{"compound": "NbW2S3Se3", "system": "sheet", "method": "r2SCAN meta-GGA", "DOS within ~0.2 eV of E_F [states/eV per atom]": 0.417}
{"compound": "CdHgSTe", "space_group": "No. 123", "system": "at 3 GPa", "method": "RPBE", "V/N [Å³/atom]": 24.3}
{"compound": "Lu2ZnS4", "space_group": "Fd-3m", "system": "on the lattice of Lu2CdS4", "method": "PET-OMat-S+D3(BJ) (machine-learned potential)", "modulus of rigidity (Hill average) [GPa]": 30.77, "polycrystalline Young's modulus (Hill) [GPa]": 76.83, "elastic constant C11 [GPa]": 84.62, "elastic constant C12 [GPa]": 34.00, "elastic constant C44 [GPa]": 35.06, "isotropic Poisson ratio (VRH)": 0.248}
{"compound": "LaMn2Ge2", "space_group": "No. 139", "method": "AM05", "DOS within ~0.2 eV of E_F [states/eV per atom]": 0.646, "spin polarization near the Fermi level [%]": -20.92, "maximum local spin moment [μB]": 2.074, "measured": "ordered moment 3 μB (for Mn, 2 K, neutron diffraction)"}
{"compound": "Sb2S3", "space_group": "Pnma", "system": "+1.5% uniaxial strain along [010]", "method": "r²SCAN+D3(BJ)", "V/N [Å³/atom]": 24.7, "measured": "unstrained Sb2S3 (Pnma): volume 24.16 Å³/atom (diffraction)"}
{"compound": "L11 PtCu", "space_group": "R-3m", "method": "PW91", "avg. Fermi velocity v_F [10⁵ m/s]": 7.646}
{"compound": "SiGe3O8", "space_group": "C2", "system": "+1% uniaxial strain along [100]", "method": "DFT (PBEsol)", "strain-induced change in total energy [meV per atom]": 0.148, "uniaxial stress σ (positive in tension) [GPa]": 0.360}
{"compound": "rock-salt CaS", "space_group": "Fm-3m", "system": "+2.4% biaxial strain in the (111) plane", "method": "AM05", "V/N [Å³/atom]": 23.3, "measured": "unstrained CaS (Fm-3m): volume 23.03 Å³/atom (diffraction)"}
{"compound": "rock salt CsI", "method": "GW (G0W0@PBE)", "calculated minimum direct band gap [eV]": 6.011, "measured": "CsI (Pm-3m): band gap 6.14 eV (9 K, three-photon spectroscopy)"}
{"compound": "nevskite (BiSe)", "system": "-2.4% isotropic strain within the (0001) plane", "method": "SevenNet-l3i5+D3(BJ) (machine-learned potential)", "strain-induced change in total energy [meV per atom]": 5.144, "mean biaxial stress (tension positive) [GPa]": -1.185}
{"compound": "Al2PSb", "space_group": "P3m1", "method": "RPBE", "E_f [eV/atom]": -0.33}
{"compound": "Pb2BiTaO6", "space_group": "No. 25", "method": "r²SCAN+rVV10", "CBM effective mass [mₑ]": 0.54}
{"compound": "La2NiZnS6", "space_group": "No. 148", "system": "at 1 GPa", "method": "DFT (PBE)", "Fermi-level density of states [states/eV per atom]": 0.439}
{"compound": "In3Ga5Se8", "system": "sheet", "method": "DFT-LDA", "a [angstrom]": 3.797, "unit cell dimension b [angstrom]": 13.20, "average distance from each atom to its closest neighbor [angstrom]": 2.468, "out-of-plane distance between the outermost atoms [angstrom]": 5.258, "smallest first-neighbour distance of indium [angstrom]": 2.548, "longest In bond length in the first coordination shell [angstrom]": 2.701}
{"compound": "Zr2GeSi3", "space_group": "No. 5", "system": "lattice fixed to that of Ti2GeSi3", "method": "r2SCAN meta-GGA", "average distance from each atom to its closest neighbor [angstrom]": 2.542, "avg. NN distance at the Zr site (10 neighbors) [angstrom]": 2.707}
{"compound": "SnHfO4", "space_group": "No. 113", "method": "DFT-LDA", "CBM effective mass [mₑ]": 0.40}
{"compound": "TiVMnFe", "space_group": "No. 99", "system": "at 5 GPa", "method": "WC", "avg. Fermi velocity v_F [10⁵ m/s]": 3.686}
{"compound": "Ge3Si5", "space_group": "No. 38", "system": "+1.5% isotropic strain within the (001) plane", "method": "r2SCAN meta-GGA", "calculated bandgap [eV]": 0.48}
{"compound": "CdCl2", "space_group": "No. 166", "method": "PBE+D3(BJ)", "ρ [g/cm³]": 4.082, "average distance from each atom to its closest neighbor [angstrom]": 2.648, "a [angstrom]": 3.848, "lattice parameter c [angstrom]": 17.45, "avg. NN distance at the Cl site (3 neighbors) [angstrom]": 2.648, "measured": "density 4.05 g/cm³ (298 K), a = 3.86, c = 17.5 Å (C19)"}
{"compound": "Ru5NiGe3Si3", "space_group": "No. 44", "method": "DFT-LDA", "DOS within ~0.4 eV of E_F [states/eV per atom]": 0.432}
{"compound": "CoAl4", "space_group": "No. 12", "system": "at 10 GPa", "method": "r2SCAN meta-GGA", "DOS within ~0.2 eV of E_F [states/eV per atom]": 0.345}
{"compound": "IrAgCuIn", "space_group": "Pmmm", "system": "-2.25% biaxial strain in the (001) plane, other dimensions held", "method": "PET-MAD-S 1.6 (machine-learned potential)", "strain-induced change in total energy [meV per atom]": 19.44, "mean biaxial stress (tension positive) [GPa]": -9.499}
{"compound": "Ga6PAs2Sb3", "space_group": "No. 6", "method": "PET-MAD-S 1.6 (machine-learned potential)", "E_f [eV/atom]": -0.31}
{"compound": "Hf4AgZnAl6", "space_group": "No. 12", "system": "sheared by +1.5% between the [010] and [100] axes", "method": "DFT (PBEsol)", "average distance from each atom to its closest neighbor [angstrom]": 2.739, "smallest first-neighbour distance of hafnium [angstrom]": 3.032, "longest Hf bond length in the first coordination shell [angstrom]": 3.294}